{"compound": "AlGaAu₂O₄", "space_group": "P6̄m2", "method": "HISS", "calculated band gap [eV]": 1.91}
{"compound": "Ga₂Zn₂O₅", "space_group": "R3m", "system": "using the Cd₂Ga₂O₅ cell parameters", "method": "DFT (PBEsol)", "remark": "without LO-TO splitting", "highest zone-center phonon frequency [cm⁻¹]": 562}
{"compound": "AuPtLa₂", "space_group": "R3m", "method": "MS-PBEl", "density of states within about 0.2 eV of the Fermi level [states/eV per atom]": 0.584, "mean Fermi velocity [10⁵ m/s]": 3.623}
{"compound": "NiCo₂Si₃P₆", "space_group": "C2", "method": "LAK", "density of states within about 0.4 eV of the Fermi level [states/eV per atom]": 0.466}
{"compound": "BeMgSbH", "space_group": "P3m1", "method": "PET-OMAD-S (machine-learned potential)", "elastic constant C44 [GPa]": 20.37, "Poisson's ratio (Hill average)": 0.365, "longitudinal speed of sound in a polycrystal [km/s]": 4.396, "transverse speed of sound in a polycrystal [km/s]": 2.027, "elastic Debye temperature [K]": 275.9}
{"compound": "Cd₅S₂Se₃", "space_group": "R3m", "system": "+1% biaxial strain in (0001), no Poisson relaxation", "method": "hybrid DFT (HSE06)", "remark": "without LO-TO splitting", "highest zone-center phonon frequency [cm⁻¹]": 284}
{"compound": "RuRb₄O₄", "space_group": "C2/m", "system": "sheared by +1.12% between the [100] and [010] axes", "method": "r2SCAN+D3(BJ)-ATM", "net magnetic moment [μB per atom]": 0.22}
{"compound": "Al₃ZnHf₂", "space_group": "R3̄m", "method": "DFT (r2SCAN)", "remark": "without LO-TO splitting", "highest zone-center phonon frequency [cm⁻¹]": 488}
{"compound": "Hg₂PdRb₂Cl₈", "space_group": "C2/m", "method": "DFT (PBEsol)", "volume [Å³ per atom]": 27.6, "measured": "volume = 27.85 Å³/atom (diffraction)"}
{"compound": "lithium metathiogermanate (Li₂GeS₃)", "space_group": "Imm2", "method": "hybrid DFT (HSE06)", "remark": "without LO-TO splitting", "highest zone-center phonon frequency [cm⁻¹]": 443}
{"compound": "θ-Al2O3", "space_group": "C2/m", "method": "DFT (r2SCAN)", "static dielectric constant": 8.3, "measured": "Al2O3 (corundum, R-3c): static permittivity = 9.8 (possibly at 500 C)"}
{"compound": "Ti₂ZrMg₃N₆", "space_group": "C2/m", "method": "hybrid DFT (HSE06)", "mean distance from Ti to its 6 nearest neighbours [Å]": 2.093, "mean distance from Zr to its 6 nearest neighbours [Å]": 2.172}